DFT results

Rb2NaGdCl6 (P2_1/c); r2SCAN; volume: 30 Å^3/atom
CrNbF6 (I4/mmm); r2SCAN+U; volume: 17 Å^3/atom; vs experiment: volume 16.22 Å³/atom (293 K, diffraction)
LiV2O5 (Pmn21); r2SCAN+U; volume: 12 Å^3/atom; vs experiment: LiV2O5 (Cmcm): volume 12.53 Å³/atom (diffraction)
ThHf2N2 (R-3m); r2SCAN; volume: 16 Å^3/atom
NaMgH2 (P4/mmm); r2SCAN; volume: 14 Å^3/atom
ZrTi2B2C (Cmmm); r2SCAN; volume: 12 Å^3/atom
ScIrSi (P-62m); r2SCAN; volume: 16 Å^3/atom
MnI2 (Pnnm); r2SCAN+U; volume: 35 Å^3/atom
IrAu3Zn4 (Im-3m); r2SCAN; volume: 15 Å^3/atom
BeC2O4 (I4/mcm); r2SCAN+rVV10; volume: 11 Å^3/atom
CuBr (P6_3/mmc); r2SCAN; volume: 22 Å^3/atom; vs experiment: CuBr (F-43m): volume 23.03 Å³/atom (diffraction)
Li5EuGe2 (R-3m); r2SCAN+rVV10; volume: 20 Å^3/atom
CsEuBr3 (Pnma); r2SCAN+rVV10; volume: 39 Å^3/atom; vs experiment: volume 40.32 Å³/atom (299 K, diffraction)
Sr2CrO3 (Immm); PBE; volume: 15 Å^3/atom
Cs2LiLuI6 (Fm-3m); r2SCAN; volume: 42 Å^3/atom
SrLaRu4As4 (C2/m); r2SCAN; volume: 19 Å^3/atom
Hg4CdO5 (Ama2); r2SCAN+rVV10; volume: 16 Å^3/atom
Ba2PtI2 (R-3m); r2SCAN+rVV10; volume: 42 Å^3/atom
MgGa2 (P6_3/mmc); PBE; volume: 19 Å^3/atom; vs experiment: volume 19.01 Å³/atom (diffraction)
NbSeI (R3m); r2SCAN+D4; volume: 27 Å^3/atom; vs experiment: NbSeI (F-43m): volume 25.95 Å³/atom (diffraction)
Mo(OH)3 (P1); PBE; volume: 8 Å^3/atom
Er2Rh3SiH2 (Cm); r2SCAN; volume: 14 Å^3/atom
La5S8I15 (P1); r2SCAN; volume: 41 Å^3/atom
TaVOs (I4mm); r2SCAN; volume: 15 Å^3/atom